Computed values

Crystal & Space group & Case & Theory & Result & lab value \\
\hline
CdSb & P63/mmc, #194 & - & DFT-r2SCAN & DOS within ~0.2 eV of E_F 0.480 states/eV per atom; mean carrier speed at the Fermi energy 9.718 10⁵ m/s & - \\
GeS & - & sheet, +0.5% biaxial strain in its plane & DFT-PBEsol & softest optical mode frequency at q = 0 (negative if unstable) 84.29 cm-1 & - \\
In5P4As & Imm2, #44 & - & PET-MAD-S 1.6 (machine-learned potential) & G_H 28.57 GPa; Young's modulus (Voigt–Reuss–Hill average) 74.40 GPa & - \\
RuZrPb2O6 & I4mm, #107 & - & DFT-PBE & DOS within ~0.2 eV of E_F 0.271 states/eV per atom; spin polarization ratio near the Fermi energy -94.88 %; largest local spin magnetic moment μ_spin 1.588 μB & - \\
CaMgPBr & R3m & - & DFT (LDA) & theoretical smallest valence-to-conduction band gap at the same k-point 1.818 eV & - \\
InGaSb2 & P3m1, #156 & - & PET-OMat-S (machine-learned potential) & softest optical mode frequency at q = 0 (negative if unstable) 31.57 cm-1 & - \\
PtSi & P63/mmc & - & revTPSS & mean atomic volume 15.6 Å3/atom & PtSi (Pnma): volume 14.95 Å³/atom (diffraction) \\
AlGaInP3 & Imm2, #44 & under biaxial strain of +1.5% in the (001) plane & PBE0@PBE & theoretical energy band gap 2.68 eV & - \\